wurtzite-kesterite Ag2ZnSnS4 / HISS+SOC / atomic volume 23.0 Å³ per atom
C49 HfSi2 / HSE12 / atomic volume 16.2 Å³ per atom [observed: volume = 16.23 Å³/atom (diffraction)]
In2GaNAs2 (P3m1, #156) / DFT (PBEsol) / atomic volume 21.7 Å³ per atom
PtGe (C2/m, #12), pressurized to 2 GPa / r2SCAN meta-GGA / atomic volume 17.9 Å³ per atom [observed: PtGe (Pnma) at ambient pressure: volume = 16.14 Å³/atom (diffraction)]
H3S2 (P1, #1) / HSE06+D3 / atomic volume 16.6 Å³ per atom
YCoSi (P4/nmm) / SOGGA / atomic volume 16.7 Å³ per atom
HfZr2VN4 (Pmmm, #47) / BEEF-vdW (remark: doubtful) / atomic volume 11.4 Å³ per atom
Ni2SnSb (P-6m2, #187), +2.4% (0001) biaxial strain / vdW-DF3-opt2 / atomic volume 17.4 Å³ per atom
CuSn (P6/mmm, #191) / r2SCAN meta-GGA / atomic volume 19.1 Å³ per atom [observed: CuSn (P63/mmc): volume = 19.33 Å³/atom (diffraction)]
SbRh3 (Pm-3m, #221), -1.2% (001) biaxial strain / PET-OMat-S (machine-learned potential) / atomic volume 15.3 Å³ per atom
Na2Pd3O4 (Immm, #71), uniaxial strain ε = +2% along [001] / HSE06 hybrid DFT / atomic volume 12.4 Å³ per atom
La2AgSn (Fm-3m) / r2SCAN meta-GGA / atomic volume 29.5 Å³ per atom